NbYO4(001) slab in P2/c, 7.9 Å film
functional: WC
ionization potential (IP): 7.21 eV

ordered Sc0.75In0.25N(11-20) slab in R-3m, 8.0 Å film
functional: DFT-PBE
ionization potential (IP): 3.70 eV

Sb2Se3 in Pnma, two-dimensional structure, 1 layer
functional: HSE06@PBE
ionization potential (IP): 5.45 eV
experimental value: Sb2Se3 (orthorhombic, Pbnm setting, Pnma): ionisation energy = 5.13 eV ((100) face, XPS valence band edge and secondary electron cut-off)

ZnO(10-10) slab, 11.4 Å film
functional: DFT-PBE
ionization potential (IP): 5.82 eV
experimental value: ionisation energy = 8 eV ((10-10) face)

WSSe in Cm, two-dimensional structure, 1 layer
functional: rev-vdW-DF2
remark: doubtful
ionization potential (IP): 5.50 eV

BN in F-43m, (110) surface, 6.4 Å film
functional: MS2
ionization potential (IP): 6.67 eV

ordered Mg0.5Zn0.5O(11-20) slab in R-3m, 4.5 Å film
functional: DFT-PBE
ionization potential (IP): 3.85 eV

CuPt-ordered In0.5Ga0.5Sb(11-20) slab, 9.1 Å film
functional: DFT (LDA)
ionization potential (IP): 4.66 eV